3R beta-CuCNS (R3m), Br substituting for S, 1 in 8 / vdW-DF-cx / computed largest spacing between adjacent energy levels near the Fermi level 1.114 eV / computed E_LUMO − E_HOMO 0.000 eV; vs observed: undoped CuCNS (beta, hexagonal (rhombohedral), R3m): band gap = 3.6 eV (powder, UV-visible absorption)
TlIO3 (R3m, No. 160) / PBEsol / computed largest spacing between adjacent energy levels near the Fermi level 2.325 eV / computed E_LUMO − E_HOMO 2.325 eV
γ-Y2Si2O7, Cd-on-Y substitution, 1 in 8 / DD-r²SCANH / computed largest spacing between adjacent energy levels near the Fermi level 5.694 eV / computed E_LUMO − E_HOMO 1.862 eV / total magnetization of the cell 1 Bohr magnetons / largest local spin magnetic moment μ_spin 0.579 Bohr magnetons
Na2Li2SrP2 (R-3m, No. 166), Pb-on-Li substitution, 1 in 14 / HSE06 / computed largest spacing between adjacent energy levels near the Fermi level 1.341 eV / computed E_LUMO − E_HOMO 0.000 eV
Zn3S2Te (Imm2, No. 44), neutral Zn vacancy (next to 3 S and 1 Te), 30-atom cell / EV93 / computed largest spacing between adjacent energy levels near the Fermi level 2.004 eV / computed E_LUMO − E_HOMO 0.000 eV
ordered InP0.6As0.2Sb0.2 (Cm, No. 8), neutral O at an interstitial site, 30-atom cell / HSE06 / computed largest spacing between adjacent energy levels near the Fermi level 0.785 eV / computed E_LUMO − E_HOMO 0.785 eV
triclinic CaGe2O5, C-on-O substitution (site 4 of 5), 5% C / vdW-DF2 / computed largest spacing between adjacent energy levels near the Fermi level 1.696 eV / computed E_LUMO − E_HOMO 1.696 eV
Na2PbMnCl6 (R3, No. 146), Se-on-Cl substitution (site 1 of 2), 1 in 24 / DD-PBE0 / computed largest spacing between adjacent energy levels near the Fermi level 2.834 eV / computed E_LUMO − E_HOMO 1.853 eV / total magnetization of the cell 19 Bohr magnetons / largest local spin magnetic moment μ_spin 4.586 Bohr magnetons
AgBGeO4 (I-4), neutral Ge vacancy, 28-atom cell / mBJ / computed largest spacing between adjacent energy levels near the Fermi level 2.331 eV / computed E_LUMO − E_HOMO 0.955 eV
In3Al3As4Sb2 (Cm, No. 8) / HSE06 / computed largest spacing between adjacent energy levels near the Fermi level 0.639 eV / computed E_LUMO − E_HOMO 0.639 eV
A-type Y2O3, Gd-on-Y substitution, 1 in 18 / DD-r²SCANH / computed largest spacing between adjacent energy levels near the Fermi level 6.771 eV / computed E_LUMO − E_HOMO 6.771 eV / total magnetization of the cell 7 Bohr magnetons / largest local spin magnetic moment μ_spin 6.936 Bohr magnetons; vs observed: undoped Y2O3 (Ia-3): band gap = 5.8 eV
Cu2SiS3 (Cmc2_1, No. 36) / evGW@r²SCAN / computed largest spacing between adjacent energy levels near the Fermi level 2.021 eV / computed E_LUMO − E_HOMO 2.021 eV; vs observed: Cu2SiS3 (Cc): band gap = 2.56 eV (powder)